DFT results

At the MACE-MPA-0 (machine-learned potential) level, CaCu5-type YCu5 [P6/mmm] shows a V/N of 15.2 Å3/atom. Experimentally, it has a volume of 14.81 Å³/atom (diffraction). According to PET-OMat-S (machine-learned potential), the lithium magnesium antimonide LiMgSb [P4/nmm, No. 129] has a B0 of 41 GPa. According to PBE+D3(BJ), Mo2S2SeTe [P3m1] has a V/N of 19.3 Å3/atom. According to PBE, WC-type molybdenum phosphide has a minimum optical phonon frequency ω_min at the Γ point (imaginary modes negative) of 392.7 1/cm. According to LDA, the vanadium molybdenum silicide VMo4Si10 [I4/mmm, No. 139] (at 2.5 GPa) has a DOS within ~0.4 eV of EF of 0.205 states/eV per atom. At the MS2 level, the hafnium vanadium nitride HfVN2 [P-6m2, No. 187] shows a DOS within ~0.2 eV of EF of 0.440 states/eV per atom. At the PBE level, rock-salt cadmium selenide shows a Fermi-surface average of vF of 4.151 10⁵ m/s, a Hill shear modulus of 27.22 GPa, a Young's modulus (Voigt–Reuss–Hill average) of 70.99 GPa, an elastic stiffness coefficient c11 of 102.8 GPa, an elastic stiffness coefficient c12 of 39.24 GPa and an elastic stiffness coefficient c44 of 24.55 GPa. In the lab, CdSe (P63mc) shows a shear modulus of 15.3 GPa and a Young's modulus of 42 GPa. At the MACE-MPA-0 (machine-learned potential) level, intermetallic NbPtNi [Imm2, No. 44] shows a minimum optical phonon frequency ω_min at the Γ point (imaginary modes negative) of 118.6 1/cm.